Benchmark for MgCrF6 (R-3)

Lattice constant a: calculated: DFT (PBEsol) 5.105 Å; DFT (r2SCAN) 5.022 Å | expt.: 5.091 Å (diffraction)
Volume: calculated: PET-OMat-S (machine-learned potential) 13.17 Å³/atom; r²SCAN+rVV10 11.5 Å³/atom; hybrid DFT (HSE06) 12.89 Å³/atom; DFT (r2SCAN) 12.02 Å³/atom; DFT (PBEsol) 12.39 Å³/atom; DFT (PBE) 13.33 Å³/atom; r²SCANh 11.98 Å³/atom; r²SCAN+U 12 Å³/atom | expt.: 12.29 Å³/atom (diffraction)
Lattice constant c: calculated: DFT (PBEsol) 13.17 Å; DFT (r2SCAN) 13.2 Å | expt.: 13.143 Å (diffraction)